Zn2BiBr (space group R3m) by r²SCAN+D4+SOC => volume 30 A^3/atom
Zn5S3Se2 (space group R3m), -2.4% uniaxial strain along [1-100] by Stillinger-Weber (force field) => volume 21 A^3/atom
HfW3S4O4 (space group Cmmm) by PBE => volume 15 A^3/atom
SnSi5 (space group P3m1) by MACE-MPA-0 (machine-learned potential) => volume 23 A^3/atom
Si4C (space group Cm), -0.5% biaxial strain in the (0001) plane by Tersoff (force field) => volume 16 A^3/atom
bismuth vanadate (space group Cmmm) by PET-MAD-S 1.6 (machine-learned potential) => volume 13 A^3/atom; vs experimental value: BiVO4 (Pbcn): volume 13.44 Å³/atom (diffraction)
SnIn (space group Fd-3m) by PBEsol => volume 26 A^3/atom
HfZrBr8 (space group P2) by PBE+D3(BJ) => volume 32 A^3/atom